Calculations on SnSiO<sub>4</sub> (space group Pc) with PBEsol yield a volume of 16.7 Å³ per atom.
With PBEsol, we obtain for MgAg<sub>2</sub>Al(110) (space group Fm-3m) (thickness t = 6.9 Å) a density of states within about 0.2 eV of the Fermi level of 0.355 states/eV per atom.
Calculations on CsTlClI(110) (space group P4mm) (thickness t = 10.3 Å) with r2SCAN yield a theoretical band gap of 3.29 eV.
Calculations on a (001)-oriented film of NiFe (~9 Å slab cut parallel to {10-10} of the hexagonal parent structure, with Ru occupying the outermost Fe sites) with PBEsol yield a work function of 4.99 eV.
Calculations on Ga<sub>5</sub>AlSbP<sub>5</sub> (space group Cm) with PBE yield a mean distance from Sb to its 4 nearest neighbours of 2.578 Å and a mean distance from P to its 4 nearest neighbours of 2.409 Å.
Calculations on Li<sub>2</sub>ZnCdP<sub>2</sub> (space group P-4m2) with PBE yield a density of 4.014 g/cm³, a mean distance to the nearest neighbour of 2.554 Å, a mean distance from Zn to its 4 nearest neighbours of 2.512 Å and a mean distance from Cd to its 4 nearest neighbours of 2.638 Å.
Calculations on SnSi<sub>2</sub>Ge<sub>3</sub>(100) (space group I-4m2) (slab thickness 8.1 Å, H-passivated) with HSE06 yield a theoretical band gap of 1.54 eV.
With PBEsol, we obtain for a neutral Zr vacancy (next to 3 C and 3 N) in Zr2CN (space group P-3m1) (36-atom cell, from the pure elements) (remark: doubtful: it includes the strain energy of another functional's geometry) a formation energy of 6.54 eV.
With HSE06, we obtain for a neutral S vacancy (V<sub>S</sub>) (site 1 of 5) in a sheet of Sc<sub>4</sub>SeS<sub>5</sub> (periodic cell with 30 atoms) a theoretical widest gap near the Fermi level of 1.615 eV and a theoretical gap between filled and empty levels of 0.342 eV.
Calculations on Zn<sub>2</sub>SeTe(11-20) (space group R3m) (thickness t = 4.2 Å) with HSE06@PBE yield an electron affinity of 3.02 eV.
Calculations on a (100) film of VO2 (about 9 Å thick, with S for the outermost O) with PBE yield a mean distance to the nearest neighbour of 1.923 Å, a height between the outermost atoms of 9.992 Å and a distance from a replaced site to the nearest atom of the rest of the film of 2.268 Å.
Calculations on Hf<sub>2</sub>Ta<sub>3</sub>C<sub>5</sub> (space group Immm) with r2SCAN+SOC yield a density of states within about 0.4 eV of the Fermi level of 0.255 states/eV per atom.
With PW91, we obtain for a neutral C vacancy (next to 3 Hf and 3 Zr) in Hf3ZrC4 (space group R-3m) (32-atom cell, from the pure elements) (remark: doubtful: it includes the strain energy of another functional's geometry) a formation energy of 1.45 eV.
Calculations on Sb<sub>4</sub>Se<sub>3</sub>Te<sub>3</sub>(010) (space group C2/m) (thickness t = 8.3 Å) with PBEsol+D3 (remark: doubtful: it includes the strain energy of another functional's geometry) yield a surface energy of 0.60 J/m².
Calculations on ScGaN<sub>2</sub>(11-20) (space group R-3m) (thickness t = 7.8 Å) with MACE-MPA-0 (machine-learned potential) yield a surface energy of 1.90 J/m².
Calculations on CdZn(11-20) (space group P-6m2) (thickness t = 10.2 Å) with PW91 yield a density of states within about 0.2 eV of the Fermi level of 0.325 states/eV per atom.
When WO3 (P4/ncc) is measured, a = 5.288, c = 7.863 Å (diffraction). When WO3 (P21/c) is measured, the density is 7.16 g/cm³ (specific gravity). Calculations on tetragonal tungstia (space group P4/ncc) with PBEsol yield a lattice constant a of 5.272 Å, a lattice constant c of 7.833 Å, a density of 7.073 g/cm³, a mean distance to the nearest neighbour of 1.837 Å and a shortest distance between two atoms of 1.772 Å.
Calculations on Cd<sub>2</sub>HgTe<sub>3</sub>(100) (space group I-4m2) (thickness t = 7.1 Å) with HSE06@PBE yield a theoretical smallest direct gap of 1.762 eV.
With HSE06, we obtain for a (001) film of SnO2 (about 8 Å thick, with V for the outermost Sn) an electron affinity of 4.24 eV.
With r2SCAN, we obtain for an ultrathin sheet of Janus PtSSe (space group P3m1) (layer count 4) (remark: doubtful) a density of states within about 0.2 eV of the Fermi level of 0.134 states/eV per atom.
Calculations on CoZnOS(11-20) (space group P3m1) (thickness t = 6.9 Å) with PBEsol yield a mean distance to the nearest neighbour of 1.970 Å, a distance between the film's outermost nuclei of 6.115 Å and a shortest distance between two atoms of 1.818 Å.
Calculations on Mg<sub>2</sub>Cd<sub>2</sub>ZnS<sub>3</sub>Se<sub>2</sub> (space group P1) with r2SCAN yield an electron effective mass of 0.20 electron masses.
Calculations on the (110) surface of HfTaC2 (space group P4/mmm) (9.1 Å film) with PBE yield a mean distance to the nearest neighbour of 2.206 Å, a distance between the film's outermost nuclei of 6.911 Å and a shortest distance between two atoms of 2.076 Å.
Calculations on Zr<sub>2</sub>Hf<sub>2</sub>C<sub>3</sub>N (space group I4/mmm) with WC (remark: doubtful: it includes the strain energy of another functional's geometry) yield a formation energy of -1.36 eV per atom.
With r2SCAN, we obtain for SnSi<sub>2</sub> (space group P3m1) a density of states within about 0.4 eV of the Fermi level of 0.072 states/eV per atom.
Measurements on ZrO2 (phase not stated) find an electron affinity of 2.5 eV. With PBE0@PBE, we obtain for monoclinic zirconium(IV) oxide(010) (space group P2<sub>1</sub>/c) (thickness t = 5.2 Å) an electron affinity of 0.98 eV.
Calculations on NaLiGe<sub>2</sub>Si<sub>2</sub>N<sub>6</sub> (space group Cm) with r2SCAN (remark: doubtful: it includes the strain energy of another functional's geometry) yield an energy of mixing from NaGeSiN3 and LiGeSiN3 in the Cm structure of 33.33 meV/atom.
Calculations on Zr<sub>2</sub>TiSi<sub>3</sub>O<sub>12</sub> (space group P2) with PBEsol (remark: doubtful) yield a hole mass (harmonic mean over directions) of 2.198 m_e.
Calculations on Cl substituting for Se in In2SeS (space group P-6m2) (1 in 8) with LDA (remark: doubtful: the moment doesn't fit the electron count, so bands are partly filled on this k-mesh) yield a theoretical widest gap near the Fermi level of 0.390 eV and a theoretical gap between filled and empty levels of 0.000 eV.
Measurements on bulk HgS (α (cinnabar, hexagonal), P3121) find a band gap of 2.0 eV. With LDA, we obtain for mercury(II) sulfide(10-10) (space group P6<sub>3</sub>mc) (thickness t = 7.2 Å) a theoretical smallest direct gap of 0.202 eV.
With LDA, we obtain for SiGe<sub>3</sub>N<sub>4</sub>O<sub>2</sub> (space group P1) a shear modulus (Hill average) of 68.74 GPa, a Young's modulus (Hill average) of 164.5 GPa, a highest zone-centre vibration of the computed cell of 999.4 cm⁻¹, an energy of mixing from Si2N2O and Ge2N2O in the Cmc21 structure of 1.114 meV/atom, a Poisson's ratio (Hill average) of 0.196 and a longitudinal speed of sound in a polycrystal of 6.542 km/s.
With PBEsol, we obtain for the (100) surface of VNbO4 (space group P-421m) (4.7 Å film) a mean distance to the nearest neighbour of 1.853 Å, a distance between the film's outermost nuclei of 4.457 Å and a shortest distance between two atoms of 1.832 Å.